DFT results

BaSrAl4O8 (space group P-31m, no. 162) was studied in MACE-MPA-0 (machine-learned potential), where its formation energy equals -3.21 eV per atom.
Ti4ZrC4 (space group I4/m, no. 87) was studied in MACE-MPA-0 (machine-learned potential), where its bulk modulus equals 215 GPa.
YPt2Li (space group I4/mmm, no. 139) was studied in LDA, where its formation energy equals -0.90 eV per atom.
Within HSE06, nickel monosilicide (NiSi) (space group P63/mmc, no. 194) is found to have a lowest optical phonon at the zone centre (negative if imaginary) of 181.2 cm⁻¹.
InAl2N2P (space group Cm) was studied in PBEsol, where its volume equals 15.2 Å³ per atom.
In the lab, unstrained Au (Fm-3m) shows a plasma energy of 8.7 eV, a plasma energy of 8.6 eV (Drude fit to optical data) and a plasma energy of 9 eV (approximate, Drude plasma energy). Within LDA, face-centered cubic gold (+3% (111) biaxial strain, out-of-plane dimension fixed) is found to have a density of states within about 0.2 eV of the Fermi level of 0.291 states/eV per atom, a mean Fermi velocity of 13.24 10⁵ m/s, a Drude plasma energy (mean over directions) of 8.754 eV, a Drude plasma energy (in the basal plane) of 8.723 eV, a Drude plasma energy (along c) of 8.815 eV and a resistivity times mean free path, ρλ (mean over directions) of 8.601 10⁻¹⁶ Ω m².
Within r2SCAN, LaZnSi3 (space group I-4m2, no. 119) is found to have a resistivity times mean free path, ρλ (along c) of 16.50 10⁻¹⁶ Ω m².
Sr3OTe2 (space group P-3m1) was studied in HSE06, where its volume equals 29.7 Å³ per atom.
AlBN2 (space group Pm, no. 6) (uniaxial strain ε = -1% along [100]) was studied in r2SCAN+rVV10, where its energy relative to the unstrained cell equals 0.699 meV/atom and its uniaxial stress, positive in tension equals -2.406 GPa.
Within PET-OMAD-S (machine-learned potential), Ga4As3Bi (space group Amm2, no. 38) is found to have a formation energy of -0.17 eV per atom.
Within TPSS, CsCuCdSe2 (space group Cmme) (remark: doubtful: it includes the strain energy of another functional's geometry) is found to have a formation energy of -0.67 eV per atom.
PbGeSeTe (space group R3m) was studied in PET-MAD-S 1.6 (machine-learned potential), where its bulk modulus equals 28 GPa.
GaAl4PAs4 (space group Imm2, no. 44) (at a pressure of 1.5 GPa) was studied in LDA, where its volume equals 21.4 Å³ per atom.
ScTi (space group Pmma, no. 51) was studied in r2SCAN-L, where its density of states within about 0.4 eV of the Fermi level equals 1.454 states/eV per atom.
cubic magnesium peroxide was studied in PBEsol, where its volume equals 9.5 Å³ per atom.
SbSeCl (space group C2/m, no. 12) (+3% (100) biaxial strain, out-of-plane dimension fixed) was studied in rVV10 (remark: without LO-TO splitting), where its highest zone-center phonon frequency equals 207 cm⁻¹.
Within PET-OMAD-S (machine-learned potential), Ca2Mg3CdSb4 (space group Cm, no. 8) is found to have a formation energy of -0.67 eV per atom.
Within r2SCAN, SnGe (space group Imm2, no. 44) (under +3.38% shear between [010] and [100]) is found to have an energy relative to the unstrained cell of 2.810 meV/atom and a shear stress of 0.921 GPa.
SnSi4C5 (space group I-4m2, no. 119) was studied in optB88-vdW, where its mean electron effective mass equals 0.30 electron masses.
Within PBEsol, Y4CuZn (space group P4/mmm, no. 123) (lattice parameters set to Y4AgZn values) is found to have a lowest optical phonon at the zone centre (negative if imaginary) of 58.84 cm⁻¹.
Within r2SCAN, LuGaAl2Se6 (space group R3m, no. 160) is found to have a mean electron effective mass of 0.21 electron masses.
CSi3 (space group P-6m2, no. 187) ((0001) biaxial strain, ε = +2.25%) was studied in PBEsol (remark: without LO-TO splitting), where its highest zone-center phonon frequency equals 744 cm⁻¹.
Within PBEsol, Sr3Mg2Cu2As4 (space group P-3m1, no. 164) is found to have a bulk modulus of 58 GPa.
Within r2SCAN, Sr2Cu2In (space group Immm, no. 71) is found to have a volume of 25.5 Å³ per atom.
Hf2SnSSe5 (space group P3m1) (+2.4% uniaxial strain along [11-20]) was studied in RS-DDH, where its calculated smallest direct gap equals 1.748 eV.
Within r2SCAN, InGaAl3P5 (space group Imm2) (-1% biaxial strain in the (001) plane) (remark: without LO-TO splitting) is found to have a highest zone-center phonon frequency of 479 cm⁻¹.
CeHCl2 (space group P63/mmc, no. 194) was studied in TM (remark: doubtful: it includes the strain energy of another functional's geometry), where its formation energy equals -1.83 eV per atom.
Within PBEsol+SOC, HfAu4 (space group I4/m, no. 87) is found to have a density of states within about 0.2 eV of the Fermi level of 0.261 states/eV per atom.
Experiment gives ZnSe (F-43m) a volume of 22.55 Å³/atom (diffraction). ZnSe (space group Fm-3m) was studied in PBEsol, where its volume equals 18.4 Å³ per atom.
NaZnAs (space group P-6m2, no. 187) was studied in HISS, where its calculated band gap equals 1.16 eV.
Within PBEsol, Ge4RuP4 (space group P1, no. 1) (+3% (001) biaxial strain, out-of-plane dimension fixed) is found to have an energy relative to the unstrained cell of 25.38 meV/atom and a mean in-plane stress, positive in tension of 7.056 GPa.
InAl2NAs2 (space group Cm, no. 8) was studied in r2SCAN+SOC, where its density of states within about 0.2 eV of the Fermi level equals 0.037 states/eV per atom.